Crystal  Symmetry  System  expt.  Method  Remark  Result
hexagonal MnS  P6₃/mmc  -  MnS (cubic): density = 3.99 g/cm³ (298 K)  PBE  -  D_calc 4.479 g/cm^3; nearest-neighbor distance averaged over all atoms 2.527 Å; unit cell dimension a 3.544 Å; unit-cell edge length c 5.931 Å; mean bond length between the S site and its 6 nearest neighbours 2.527 Å
hexagonal RbVF₃  P6₃/mmc  -  -  PBE  -  D_calc 3.543 g/cm^3; nearest-neighbor distance averaged over all atoms 2.283 Å; unit cell dimension a 6.059 Å; unit-cell edge length c 5.702 Å; mean bond length between the F site and its 2 nearest neighbours 2.094 Å
monoclinic CaCdZn₄O₆  Cm  -  -  PBE  -  D_calc 5.088 g/cm^3; nearest-neighbor distance averaged over all atoms 2.025 Å; unit cell dimension a 12.48 Å; lattice parameter b 3.416 Å; unit-cell edge length c 8.072 Å; conventional-cell β 104.7 deg
cubic SnO₂  Fd3̄m  -  SnO2 (cassiterite, P42/mnm): density = 6.992 g/cm³ (X-ray density)  PBEsol  -  D_calc 2.898 g/cm^3; nearest-neighbor distance averaged over all atoms 1.914 Å; unit cell dimension a 8.840 Å; mean bond length between the Sn site and its 4 nearest neighbours 1.914 Å
wurtzite AlN  P6₃mc  -  density = 3.26 g/cm³ (2H), a = 3.111, c = 4.978 Å  PBEsol  -  D_calc 3.255 g/cm^3; nearest-neighbor distance averaged over all atoms 1.891 Å; unit cell dimension a 3.113 Å; unit-cell edge length c 4.983 Å; mean bond length between the Al site and its 4 nearest neighbours 1.894 Å
BaSnZr2O6  P4/mmm  -  -  PBEsol  -  D_calc 6.158 g/cm^3; nearest-neighbor distance averaged over all atoms 2.253 Å; unit cell dimension a 5.883 Å; unit-cell edge length c 4.164 Å; mean bond length between the Sn site and its 12 nearest neighbours 2.943 Å
trigonal Ag₅InSbO₆  P312  -  -  PBEsol  -  D_calc 8.003 g/cm^3; nearest-neighbor distance averaged over all atoms 2.124 Å; unit cell dimension a 5.680 Å; unit-cell edge length c 6.475 Å; mean bond length between the Sb site and its 6 nearest neighbours 2.038 Å
hexagonal HfSiC₂  P6₃mc  -  -  PBEsol  -  D_calc 7.375 g/cm^3; nearest-neighbor distance averaged over all atoms 1.945 Å; unit cell dimension a 3.345 Å; mean bond length between the Hf site and its 4 nearest neighbours 2.112 Å
rhombohedral LiInI₄  R3̄m  -  -  PBE+D3(BJ)  -  D_calc 5.408 g/cm^3; nearest-neighbor distance averaged over all atoms 2.978 Å; unit cell dimension a 4.245 Å; unit-cell edge length c 74.31 Å; mean bond length between the Li site and its 6 nearest neighbours 2.909 Å
tetragonal Pb₂TiCrO₆  P4/mmm  -  -  PBE  -  D_calc 8.384 g/cm^3; nearest-neighbor distance averaged over all atoms 2.109 Å; unit cell dimension a 3.920 Å; unit-cell edge length c 7.865 Å; mean bond length between the Cr site and its 6 nearest neighbours 1.950 Å
monoclinic TaV₂ReS₈  P2/m  -  -  r²SCAN+D3(BJ)  -  D_calc 5.580 g/cm^3; nearest-neighbor distance averaged over all atoms 2.367 Å; unit cell dimension a 5.599 Å; lattice parameter b 3.230 Å; unit-cell edge length c 12.09 Å; conventional-cell β 98.97 deg
trigonal Nd₂Se₃  P3̄m1  -  Nd2Se3 (I-43d): density = 6.67 g/cm³  PBEsol  -  D_calc 6.458 g/cm^3; nearest-neighbor distance averaged over all atoms 2.894 Å; unit cell dimension a 4.644 Å; unit-cell edge length c 7.233 Å; mean first-shell distance ⟨R⟩ for the Se site 2.994 Å
LuAlZr2O7  Imma  -  -  PBEsol  -  D_calc 6.316 g/cm^3; nearest-neighbor distance averaged over all atoms 2.061 Å; unit cell dimension a 7.044 Å; lattice parameter b 7.273 Å; unit-cell edge length c 10.19 Å; mean bond length between the Al site and its 8 nearest neighbours 2.269 Å
tetragonal CaZnO₂  P4̄m2  -  -  PBE  -  D_calc 3.839 g/cm^3; nearest-neighbor distance averaged over all atoms 2.091 Å; unit cell dimension a 3.583 Å; unit-cell edge length c 4.632 Å; mean bond length between the Ca site and its 4 nearest neighbours 2.232 Å
rhombohedral AuVO₂  R3̄m  -  -  PBE  doubtful  D_calc 7.507 g/cm^3; unit-cell edge length c 26.71 Å
monoclinic Si₉C  Cm  -  -  PBEsol  -  D_calc 2.485 g/cm^3; nearest-neighbor distance averaged over all atoms 2.175 Å; unit cell dimension a 12.21 Å; lattice parameter b 3.676 Å; unit-cell edge length c 9.061 Å; conventional-cell β 119.6 deg
tetragonal V₂O₅  I4/mmm  -  V2O5 (orthorhombic, Pmmn): density = 3.35 g/cm³ (theoretical density)  PBE  -  D_calc 2.763 g/cm^3; nearest-neighbor distance averaged over all atoms 1.792 Å; unit cell dimension a 4.980 Å; unit-cell edge length c 8.815 Å; mean bond length between the V site and its 5 nearest neighbours 1.805 Å
Ag3Bi2SbSe6  P-3m1  -  -  r2SCAN  -  D_calc 7.568 g/cm^3; nearest-neighbor distance averaged over all atoms 2.883 Å; unit cell dimension a 4.147 Å; unit-cell edge length c 19.70 Å; mean bond length between the Se site and its 6 nearest neighbours 2.904 Å
cubic LiDyPd₄  F4̄3m  -2.25% biaxial strain in the (001) plane  -  PBEsol  -  D_calc 9.817 g/cm^3; nearest-neighbor distance averaged over all atoms 2.715 Å; min. Pd–1NN distance 2.558 Å; longest Pd–X distance (X = first-shell neighbor) 2.634 Å; strain perpendicular to the (001) plane 2.349 %
Pd2ZnBi  Fm-3m  -  -  PBEsol  -  D_calc 11.77 g/cm^3; nearest-neighbor distance averaged over all atoms 2.816 Å; unit cell dimension a 6.503 Å; mean bond length between the Zn site and its 8 nearest neighbours 2.816 Å
tetragonal ZnGeO₂  P4/nmm  -  -  rVV10  -  D_calc 4.996 g/cm^3; nearest-neighbor distance averaged over all atoms 2.042 Å; unit cell dimension a 3.834 Å; unit-cell edge length c 7.690 Å; mean bond length between the Zn site and its 4 nearest neighbours 2.004 Å
rhombohedral ordered GeS₀.₅Se₀.₅  R3̄m  -  -  PBEsol  -  D_calc 5.257 g/cm^3; nearest-neighbor distance averaged over all atoms 2.720 Å; unit cell dimension a 3.856 Å; unit-cell edge length c 75.44 Å; mean bond length between the Ge site and its 6 nearest neighbours 2.726 Å
ZrSSe  P3m1  -  -  PBE+D3(BJ)  -  D_calc 4.848 g/cm^3; nearest-neighbor distance averaged over all atoms 2.598 Å; unit cell dimension a 3.687 Å; unit-cell edge length c 5.884 Å; mean bond length between the Zr site and its 6 nearest neighbours 2.622 Å
orthorhombic TaWO₄  Cmmm  -  -  PBE  -  D_calc 10.17 g/cm^3; nearest-neighbor distance averaged over all atoms 2.012 Å; unit cell dimension a 7.062 Å; lattice parameter b 7.105 Å; unit-cell edge length c 2.791 Å; mean bond length between the W site and its 6 nearest neighbours 2.042 Å
orthorhombic CaFeOS  Cmcm  -  -  PBE  -  D_calc 3.698 g/cm^3; nearest-neighbor distance averaged over all atoms 2.204 Å; unit cell dimension a 3.703 Å; unit-cell edge length c 5.782 Å; mean bond length between the Fe site and its 2 nearest neighbours 1.941 Å
orthorhombic La₄N₂Te₃  Pnnm  -  -  PBE  -  D_calc 5.882 g/cm^3; nearest-neighbor distance averaged over all atoms 2.704 Å; unit cell dimension a 7.787 Å; lattice parameter b 16.62 Å; unit-cell edge length c 4.216 Å; mean first-shell distance ⟨R⟩ for the Te site 3.301 Å
rhombohedral SnPb₂Sb₂Te₆  R3m  -  -  rev-vdW-DF2  -  D_calc 6.900 g/cm^3; nearest-neighbor distance averaged over all atoms 3.054 Å; unit cell dimension a 4.439 Å; unit-cell edge length c 65.24 Å; mean bond length between the Pb site and its 3 nearest neighbours 3.059 Å
cubic ordered Mg₀.₅Cd₀.₅Ag  Fm3̄m  -  a = 6.639 Å (diffraction)  PBEsol  -  D_calc 8.194 g/cm^3; nearest-neighbor distance averaged over all atoms 2.852 Å; unit cell dimension a 6.586 Å; mean bond length between the Mg site and its 8 nearest neighbours 2.852 Å
rocksalt TiN  -  -1.5% biaxial strain in the (110) plane  unstrained TiN (face-centred cubic, Fm-3m): density = 5.4 g/cm³ (298 K)  LDA  -  D_calc 5.761 g/cm^3; nearest-neighbor distance averaged over all atoms 2.057 Å; min. N–1NN distance 2.057 Å; longest N–X distance (X = first-shell neighbor) 2.082 Å; strain perpendicular to the (110) plane 0.930 %
fcc Ag  -  -  density = 10.5 g/cm³ (bulk), a = 4.077 Å (fcc, 293 K)  PBEsol  -  D_calc 10.78 g/cm^3; unit cell dimension a 4.051 Å
rhombohedral NaGeI₃  R3m  -  -  r2SCAN  -  D_calc 3.477 g/cm^3; nearest-neighbor distance averaged over all atoms 2.827 Å; unit cell dimension a 8.337 Å; unit-cell edge length c 11.34 Å; mean bond length between the Na site and its 3 nearest neighbours 3.151 Å
Li3Ag  I4/mmm  -  -  PBEsol  -  D_calc 3.317 g/cm^3; nearest-neighbor distance averaged over all atoms 2.809 Å; unit cell dimension a 4.088 Å; unit-cell edge length c 7.708 Å; mean bond length between the Ag site and its 12 nearest neighbours 2.837 Å